DFT results

Ge1 Pt2 Si1 (P4mm, #99) | DFT (PBE) | DOS near EF (about ±0.2 eV): 0.156 states/eV per atom | Fermi-surface average of vF: 8.050 10⁵ m/s
Nb₂SC MAX phase | DFT (PBEsol) | DOS near EF (about ±0.2 eV): 0.410 states/eV per atom
rhombohedral Sb (R-3m), +2% biaxial strain in the (10-10) plane, other dimensions held | DFT (PBE) (remark: doubtful) | DOS near EF (about ±0.2 eV): 0.070 states/eV per atom | directionally averaged bare plasma frequency: 1.839 eV
thallium metal (Tl) (P6₃/mmc, #194) | DFT-LDA | DOS near EF (about ±0.2 eV): 0.425 states/eV per atom | Fermi-surface average of vF: 11.26 10⁵ m/s
TiGe (P63/mmc) | DFT (r2SCAN) | DOS near EF (about ±0.2 eV): 0.286 states/eV per atom
rock-salt hafnium monoboride | BLYP | DOS near EF (about ±0.2 eV): 0.579 states/eV per atom | Fermi-surface average of vF: 6.607 10⁵ m/s
Hf1 N2 Zr1 (R3m, #160) | DFT (r2SCAN) | DOS near EF (about ±0.2 eV): 0.309 states/eV per atom | Fermi-surface average of vF: 6.811 10⁵ m/s | directionally averaged bare plasma frequency: 5.285 eV | intraband plasma frequency ωp (E ∥ ab): 5.309 eV | c-axis Drude plasma frequency: 5.235 eV | directionally averaged resistivity–mean free path product: 12.75 10⁻¹⁶ Ω m²
Ag2 As2 Ba1 (I4/mmm, #139) | DFT (PBEsol) | DOS near EF (about ±0.2 eV): 0.396 states/eV per atom | directionally averaged bare plasma frequency: 3.058 eV | intraband plasma frequency ωp (E ∥ ab): 2.813 eV | c-axis Drude plasma frequency: 3.497 eV | directionally averaged resistivity–mean free path product: 25.14 10⁻¹⁶ Ω m² | resistivity–mean free path product in the basal plane: 33.10 10⁻¹⁶ Ω m²
WNb2 (P-3m1) | DFT-LDA | DOS near EF (about ±0.2 eV): 0.843 states/eV per atom | Fermi-surface average of vF: 5.278 10⁵ m/s
Mo (Im-3m) | DFT (PBE) | DOS near EF (about ±0.2 eV): 0.631 states/eV per atom | Fermi-surface average of vF: 7.776 10⁵ m/s
Ga2 Li3 (R-3m, #166) | RPBE | DOS near EF (about ±0.2 eV): 0.199 states/eV per atom
fluorite-type platinum dialuminide (Fm-3m, #225), +2.4% equibiaxial strain in (110), other strain components zero | DFT (PBEsol) | DOS near EF (about ±0.2 eV): 0.404 states/eV per atom | Fermi-surface average of vF: 9.726 10⁵ m/s | directionally averaged bare plasma frequency: 7.830 eV | directionally averaged resistivity–mean free path product: 8.394 10⁻¹⁶ Ω m² | strain energy Es: 17.86 meV per atom | half-trace of the in-plane stress tensor (compression negative): 6.574 GPa
dhcp elemental silver, at p = 2.5 GPa | DFT (PBEsol) | DOS near EF (about ±0.2 eV): 0.271 states/eV per atom | Fermi-surface average of vF: 13.56 10⁵ m/s | directionally averaged bare plasma frequency: 9.005 eV | intraband plasma frequency ωp (E ∥ ab): 8.971 eV | c-axis Drude plasma frequency: 9.073 eV | directionally averaged resistivity–mean free path product: 8.456 10⁻¹⁶ Ω m² [measured: Ag (Fm-3m) at ambient pressure: plasma energy = 9.2 eV (Drude fit with constant interband permittivity), plasma energy = 9.1 eV (Drude model parameter); Ag (phase not stated) at ambient pressure: plasma energy = 9.01 eV (Drude fit to measurements, epsilon infinity taken as 1)]
Al2 Re1 (P6₃/mmc, #194) | r²SCAN+SOC | DOS near EF (about ±0.2 eV): 0.341 states/eV per atom
SrTl (Pm-3m) | vdW-DF | DOS near EF (about ±0.2 eV): 0.607 states/eV per atom | Fermi-surface average of vF: 7.789 10⁵ m/s
N4 Nb1 Ti3 (P4/mmm, #123) | DFT (PBE) | DOS near EF (about ±0.2 eV): 0.410 states/eV per atom
zirconium mononitride (ZrN) (P6₃/mmc, #194) | DFT (r2SCAN) | DOS near EF (about ±0.2 eV): 0.262 states/eV per atom
Ti₂CGe MAX phase (P6₃/mmc, #194) | DFT (PBEsol) | DOS near EF (about ±0.2 eV): 0.389 states/eV per atom
hexagonal diamond tin | DFT (PBE) (remark: doubtful) | DOS near EF (about ±0.2 eV): 0.053 states/eV per atom
LaZn (Pm-3m) | DFT (PBE) | DOS near EF (about ±0.2 eV): 1.047 states/eV per atom | Fermi-surface average of vF: 3.972 10⁵ m/s
β-cobalt aluminide, at p = 15 GPa | DFT (PBEsol) | DOS near EF (about ±0.2 eV): 0.361 states/eV per atom | Fermi-surface average of vF: 3.520 10⁵ m/s | directionally averaged bare plasma frequency: 4.204 eV | directionally averaged resistivity–mean free path product: 16.49 10⁻¹⁶ Ω m²
anti-NiAs-type niobium mononitride, at p = 12 GPa | RPBE | DOS near EF (about ±0.2 eV): 0.205 states/eV per atom | Fermi-surface average of vF: 4.464 10⁵ m/s
Ag1 Cu1 Sn3 (P3m1, #156) | DFT (PBE) | DOS near EF (about ±0.2 eV): 0.402 states/eV per atom
Li (Im-3m), at 2 GPa | DFT (r2SCAN) | DOS near EF (about ±0.2 eV): 0.423 states/eV per atom | Fermi-surface average of vF: 9.219 10⁵ m/s | directionally averaged bare plasma frequency: 7.259 eV | directionally averaged resistivity–mean free path product: 8.879 10⁻¹⁶ Ω m² [measured: Li (Im-3m) at ambient pressure: plasma energy = 6.4 eV (Drude fit to optical data)]